CuPt-ordered In2AsSb, (11-20) surface, 8.8 Å thin film | PBE+D3(BJ) | calculated lowest direct band-gap energy E_dir: 0.818 eV; vs lab value: InAs0.50Sb0.50 (alloy, zinc blende, F-43m): band gap 0.11 eV (film, 5 K, magneto-infrared transmission)
GeSi4C (P3m1), neutral vacant Ge site, cell size N_atoms = 24 | GFN1-xTB (tight binding) | electronic DOS in a window of about ±0.4 eV centered on the Fermi energy: 0.320 states/eV per atom